orthorhombic indium antimonide [Cmcm, No. 63] by BEEF-vdW -> reflectance at 589 nm 73.51 %, refractive index at 589 nm 2.965, extinction coefficient at 589 nm 5.390, refractive index at 193 nm 0.624, extinction coefficient at 193 nm 2.133; vs measured: InSb (F-43m): refractive index = 3.96 (298 K)
monoclinic tantala [C2/m, No. 12], at 3 GPa by HSE06+BSE -> reflectance at 589 nm 16.31 %, refractive index at 589 nm 2.355; vs measured: Ta2O5 (phase not stated) at ambient pressure: refractive index = 2.28 (at 400 nm)
tetragonal CePtSi [I41md, No. 109], at 4.5 GPa by r2SCAN -> reflectance at 589 nm 55.89 %, refractive index at 589 nm 2.499, extinction coefficient at 589 nm 3.228, refractive index at 193 nm 1.634, extinction coefficient at 193 nm 2.077
orthorhombic ordered Sc0.2Al0.8N [Immm, No. 71], biaxially strained by -3.6% in the (001) plane by M11 -> reflectance at 589 nm 9.790 %, refractive index at 589 nm 1.911, extinction coefficient at 589 nm 0.000, refractive index at 193 nm 2.029, extinction coefficient at 193 nm 0.000; vs measured: Sc0.2Al0.8N (wurtzite, P63mc): refractive index = 2.124 (film, at 1550 nm, in the basal plane, prism coupling)
tetragonal Au4ZrS4 [I-42m, No. 121] by PBEsol -> reflectance at 589 nm 36.29 %, refractive index at 589 nm 3.868, extinction coefficient at 589 nm 0.768, refractive index at 193 nm 2.030, extinction coefficient at 193 nm 1.452
Pb2H3I [P-3m1] by r2SCAN -> reflectance at 589 nm 37.72 %, refractive index at 589 nm 4.077, extinction coefficient at 589 nm 0.639, refractive index at 193 nm 1.078, extinction coefficient at 193 nm 1.847
trigonal Mg2Hg4SSe5 [P3m1, No. 156] by PBEsol -> reflectance at 589 nm 27.20 %, refractive index at 589 nm 3.004, extinction coefficient at 589 nm 0.688, refractive index at 193 nm 2.020, extinction coefficient at 193 nm 1.973
monoclinic TaVSi6C8 [Pm, No. 6], +3% [100] uniaxial strain, lateral dimensions fixed by PBEsol -> reflectance at 589 nm 31.81 %, refractive index at 589 nm 3.367, extinction coefficient at 589 nm 0.826, refractive index at 193 nm 2.963, extinction coefficient at 193 nm 2.058